DFT results

Within DFT-r2SCAN, Mn2Co2Ni2Au2N (space group Fmmm) is found to have a net magnetization of 1.27 μ_B/atom.

Within MACE-MPA-0 (machine-learned potential), IrLaMgSi2 (space group I-4m2) is found to have a formation enthalpy of -0.74 eV/atom.

Ni3Co2As2 (space group Ibam) was studied in PET-OMat-S (machine-learned potential) (remark: without LO-TO splitting), where its highest phonon wavenumber at q = 0 (without LO–TO splitting) equals 323 cm-1.

Within DFT-PBEsol, La2Sr2O5 (space group Cmce) is found to have a CBM effective mass of 1.30 m_e.

Within DFT-r2SCAN, SnHgAg2S2Te2 (space group Fmm2) is found to have a theoretical energy gap of 0.00 eV.

Ir_Co (next to 4 Mn and 8 Ni) in Ni4Co2FeMn (space group P4/mmm) (sublattice concentration 1/8) was studied in DFT-PBEsol, where its DOS within ~0.4 eV of EF equals 1.070 states/eV per atom, its DOS spin polarization near EF equals -7.92 % and its highest spin magnetic moment among all atomic sites equals 2.823 Bohr magnetons.

A (100) film of BaFeSi3 (about 8 Å thick (on the ordered crystal's own axes)) was studied in DFT-PBEsol, where its net magnetization equals 0.22 μ_B/atom.

VZrSi2O7 (space group C2) was studied in SCAN+rVV10, where its highest spin magnetic moment among all atomic sites equals 2.622 Bohr magnetons.

Within DFT-r2SCAN, W_V in V2Ca3O8 (space group C2/m) (sublattice concentration 1/8) is found to have an a of 10.04 Å, a cell parameter along the b axis of 5.519 Å, a lattice parameter c of 6.794 Å, a mean distance between the dopant and its 4 nearest neighbours of 1.776 Å and a relative variation of the volume per atom of 2.026 %.

Within DFT-r2SCAN, BiFeSbF8 (space group Cm) is found to have a cell volume per atom of 14.6 Å³ per atom.

Zn_Pd (site 2 of 3) in Pd5Hf3 (space group P4/mmm) (sublattice concentration 1/20) was studied in r2SCAN+rVV10, where its DOS within ~0.4 eV of EF equals 0.495 states/eV per atom.

Within DFT-PBEsol, Ca3Y3P3Te2S (space group Cm) is found to have a hole effective mass (harmonic mean over directions) of 0.354 m_e, a G_VRH of 41.22 GPa, a VRH Young's modulus of 101.1 GPa, a highest Gamma-point phonon wavenumber of the calculated cell of 289.0 cm-1, a formation energy referenced to the R3m phases of CaYPTe and CaYPS of 23.43 meV per atom and a polycrystalline Poisson's ratio ν (Hill average) of 0.227.

Within optB88-vdW, Ga_In in In2ZnBa4 (space group I4/mmm) (sublattice concentration 1/8) (remark: doubtful: it includes the strain energy of another functional's geometry) is found to have an energy of substitution of 0.12 eV.

Within N12, KAcCl4 (space group Fd-3m) is found to have a theoretical energy gap of 4.05 eV.

Ti substituting for Nb in Nb2Mn3Ge (space group P63/mmc) (1 in 12) was studied in PET-OMat-S (machine-learned potential), where its energy of substitution equals -0.27 eV.

The (11-20) surface of Sc2AsS (space group R-3m) (9.3 Å film) was studied in MS1 (remark: doubtful: it includes the strain energy of another functional's geometry), where its surface energy γ equals 1.17 J m-2.

Within HSE06+D3, Bi2OS2 (space group C2/m) is found to have a theoretical minimum direct energy gap of 2.204 eV. Measurements on Bi2OS2 (tetragonal layered, CeOBiS2 type, P4/nmm) find a band gap of 0.99 eV (powder, diffuse reflectance).

Within DFT-HSE06, the (010) surface plane of Al8Ir2Ge (space group C2/m) (film thickness 14.2 Å) is found to have a DOS within ~0.2 eV of EF of 0.281 states/eV per atom.

Within r2SCAN+SOC, the (110) surface of Mo4BSi (space group P4/mcc) (8.1 Å film) is found to have a workfunction of 4.17 eV.

Cl_Se in a sheet of TeSe2 (sublattice concentration 1/24) was studied in HISS (remark: doubtful), where its theoretical widest DOS gap near the Fermi level EF equals 1.234 eV.

Within HLE16, the (100) surface plane of Ca4GeS5 (space group I4) (film thickness 13.3 Å) is found to have a theoretical minimum direct energy gap of 2.995 eV.

Pb2SeTe (space group C2/m) was studied in PET-OMAD-S (machine-learned potential), where its formation enthalpy equals -0.44 eV/atom.

Within rev-vdW-DF2, Nb2Hf2C3 (space group C2/m) (remark: doubtful: it includes the strain energy of another functional's geometry) is found to have a formation enthalpy of -0.87 eV/atom.

Within DFT-r2SCAN, Se_i^0 in Pt4SSe5Te2 (space group P1) (24-atom supercell, referenced to the pure elements) (remark: doubtful: it includes the strain energy of another functional's geometry) is found to have an E_form of 2.16 eV.